Computed values

Formula  Symmetry  Case  Method  Remark  Result  experimental value
BaLaSi$_2$Ge$_2$  P$\bar{3}$m1  -  PET-OMat-S (machine-learned potential)  -  lowest zone-centre optic mode frequency (negative when imaginary) 73.25 cm⁻¹  -
HfThI8  I-4m2  -  DFT-PBEsol  -  calculated minimum direct band gap 1.487 eV  -
Ta2As3P  P1  -  MACE-MPA-0 (machine-learned potential)  -  frequency of the highest optical mode at Γ in the computed cell 326.4 cm⁻¹; TaP$_2$–TaAs$_2$ mixing energy (C2/m endmembers as reference) 6.564 meV/atom  -
GdFe$_2$  F$\bar{4}$3m  -  DFT-PBEsol  without LO-TO splitting  highest-frequency Γ mode without LO–TO splitting 266 cm⁻¹  -
delta-GaSe  P63mc  +1% uniaxial strain along [11-20]  evGW0@r2SCAN  -  calculated band-gap energy 1.84 eV  GaSe (P63mc): band gap 2.3 eV (film, 3 layers, 77 K, scanning tunnelling spectroscopy)
wolframite-type ScTaO4  P2/c  +1.5% biaxial strain in the (010) plane  HSE12s  -  calculated minimum direct band gap 6.029 eV; E$_{strained}$ − E$_{unstrained}$ 5.776 meV/atom; mean biaxial stress (tension positive) 5.325 GPa  -
BaCdBO$_3$F  P$\bar{6}$  -  r2SCAN+D3(BJ)-ATM  -  static k value 13.4  -
Pt$_6$Cd$_3$Ag  Pm  -  DFT-HSE06  -  DOS within ~0.4 eV of E$_F$ 0.407 states/eV per atom; Pt$_3$Ag$_2$–Pt$_3$Cd$_2$ mixing energy (R$\bar{3}$m endmembers as reference) -15.24 meV/atom  -
ScSnTe  P4/nmm  under 2 GPa  r2SCAN-L  -  DOS within ~0.2 eV of E$_F$ 0.487 states/eV per atom  -
Rb2LuAgCl6  Fm-3m  -  DFT-r2SCAN  -  calculated minimum direct band gap 4.575 eV  -
Ti$_2$Nb$_2$Ru  R$\bar{3}$m  -  rev-vdW-DF2  -  heat of formation -0.21 eV/atom  -
BaCaAg2Zn2  P-3m1  -  DFT (LDA)  -  atomic volume 23.2 Å3/atom  -
niobium dioxide  Pa$\bar{3}$  -  SCAN  -  atomic volume 10.7 Å3/atom  NbO2 (I41/a): volume 11.71 Å³/atom (diffraction)
Sc$_3$MgGa$_2$  P4/mmm  -  DFT-HSE06  -  heat of formation -0.46 eV/atom  -
Ti$_3$Sn  Pm$\bar{3}$m  uniaxially strained by +1% along [111]  WC  -  DOS within ~0.2 eV of E$_F$ 1.508 states/eV per atom  -
Na2MnSnS4  I-4  +3% biaxial strain in the (001) plane  DFT-r2SCAN  -  net magnetic moment μ 0.00 Bohr magnetons per atom  -
zinc blende beryllia  -  biaxially strained by -1% in the (110) plane  DFT-r2SCAN  -  atomic volume 6.8 Å3/atom  unstrained BeO (P63mc): volume 6.90 Å³/atom (diffraction)
cadmium metatantalate  C2/m  -  r2SCAN+D3(BJ)  -  static k value 14.0  -
10H-silicon carbide  P3m1  uniaxially strained by -0.5% along [0001]  mTASK  -  calculated minimum direct band gap 3.995 eV  unstrained SiC (3C, F-43m): smallest direct gap 6.0 eV (298 K)
YAgSe$_2$  P$\bar{3}$m1  -  DFT-r2SCAN  -  calculated minimum direct band gap 1.854 eV  -
La2Pd2GeAs  P-6m2  -  DFT-PBEsol  -  C$_{33}$ 105.4 GPa; C$_{44}$ 37.06 GPa; isotropic Poisson ratio (VRH) 0.340; polycrystalline longitudinal elastic wave velocity v$_l$ 4.241 km s⁻¹; aggregate shear-wave velocity V$_S$ 2.091 km s⁻¹; Θ$_D$ (elastic) 249.4 K  -
Co5NiAl2  I4/mmm  -  DFT-PBEsol  -  atomic volume 11.0 Å3/atom  -
C$_2$Cl$_4$S$_2$  P2$_1$/c  -  DFT (LDA)  -  atomic volume 19.3 Å3/atom  -
Zr$_2$Zn$_2$GaAl  P$\bar{6}$m2  -  DFT-PBEsol  -  heat of formation -0.50 eV/atom  -
RbLiBr$_2$  P4/nmm  -  DD-RSH-CAM  -  calculated band-gap energy 6.91 eV  -
NiPt$_2$Ag$_3$Bi$_6$  R$\bar{3}$  -  AM05  -  DOS within ~0.4 eV of E$_F$ 0.386 states/eV per atom  -
IrCuAl$_2$  P6$_3$mc  -  DFT (LDA)  -  atomic volume 14.1 Å3/atom  -
ScAgCuSi  F-43m  -  DFT-r2SCAN  -  density 6.531 g/cm³; nearest-neighbor distance averaged over all atoms 2.723 Å; a 6.288 Å; ⟨d$_{NN}$⟩ (Si site, 8-fold coordination) 2.723 Å  -
Mo$_2$RhCu  Pmmm  cell parameters taken from Mo$_2$RhPt  DFT (LDA)  -  DOS within ~0.2 eV of E$_F$ 0.710 states/eV per atom; average band velocity magnitude at E$_F$ 4.346 10⁵ m/s  -
Ba2Sr2As2O  I4/mmm  -  DFT-PBEsol  -  C$_{13}$ 23.02 GPa; C$_{33}$ 87.34 GPa; C$_{44}$ 22.01 GPa; isotropic Poisson ratio (VRH) 0.241; polycrystalline longitudinal elastic wave velocity v$_l$ 4.157 km s⁻¹; aggregate shear-wave velocity V$_S$ 2.426 km s⁻¹  -
LaBiGa2O6  R3  -  r2SCAN+D3(BJ)-ATM  -  calculated minimum direct band gap 3.755 eV  -
Mg$_3$BeO$_4$  Cm  -  DFT-HSE06  -  calculated band-gap energy 5.53 eV  -